We ran MACE-MPA-0 (machine-learned potential) on MgBeSi2As4 (I-4) and found that its mean atomic volume is 21.8 Å³ per atom. When Ba<sub>3</sub>Bi<sub>4</sub>Sc<sub>2</sub> (C2/m) (biaxially strained by +1.5% in the (100) plane) is calculated with DFT-PBEsol, the mean atomic volume is 38.2 Å³ per atom. We ran DFT (LDA) on Ga<sub>3</sub>Pu (Pm-3m) and found that its mean atomic volume is 17.8 Å³ per atom. We ran MACE-MPA-0 (machine-learned potential) on Pb4Cd2Se3Te3 (Cm) (at 1.5 GPa) and found that its mean atomic volume is 29.4 Å³ per atom. We ran MACE-MPA-0 (machine-learned potential) on O<sub>12</sub>SSe<sub>4</sub>Ti (P-1) and found that its mean atomic volume is 14.6 Å³ per atom. We ran MACE-MPA-0 (machine-learned potential) on Co<sub>3</sub>SiU<sub>2</sub> (P6<sub>3</sub>/mmc) (biaxially strained by +3.6% in the (0001) plane) and found that its mean atomic volume is 14.5 Å³ per atom. When Ca$_2$Sr$_2$SiGe (P-4m2) (1.5 GPa) is calculated with DFT-PBEsol, the mean atomic volume is 31.6 Å³ per atom. When ordered Hg<sub>0.4</sub>Cd<sub>0.6</sub>Te (R3m) is calculated with Stillinger-Weber (force field), the mean atomic volume is 33.9 Å³ per atom. When CoFeNi<sub>5</sub> (R3m) is calculated with DFT-PBEsol, the mean atomic volume is 10.5 Å³ per atom. When TaZrW2C4 (P2/m) is calculated with r2SCAN+SOC, the mean atomic volume is 11.1 Å³ per atom. When PbMgSSe (P2/m) is calculated with PET-OMAD-S (machine-learned potential), the mean atomic volume is 23.6 Å³ per atom. We ran DFT-HSE06 on GaNi<sub>2</sub>S<sub>4</sub> (Fd-3m) and found that its mean atomic volume is 16.4 Å³ per atom. When ordered CGe<sub>0.5</sub>Si<sub>0.5</sub> (R3m) is calculated with r2SCAN+rVV10, the mean atomic volume is 12.0 Å³ per atom. When AlGa<sub>4</sub>In<sub>3</sub>N<sub>8</sub> (Pm) is calculated with DFT (LDA), the mean atomic volume is 12.5 Å³ per atom. When unstrained AlCu2Ti (Fm-3m) is measured, the volume is 13.66 Å³/atom (diffraction). We ran DFT-PBEsol on AlCu<sub>2</sub>Ti (P6<sub>3</sub>/mmc) (biaxially strained by +0.75% in the (0001) plane) and found that its mean atomic volume is 13.9 Å³ per atom. We ran DFT-HSE06 on KInI3 (R3) and found that its mean atomic volume is 45.8 Å³ per atom.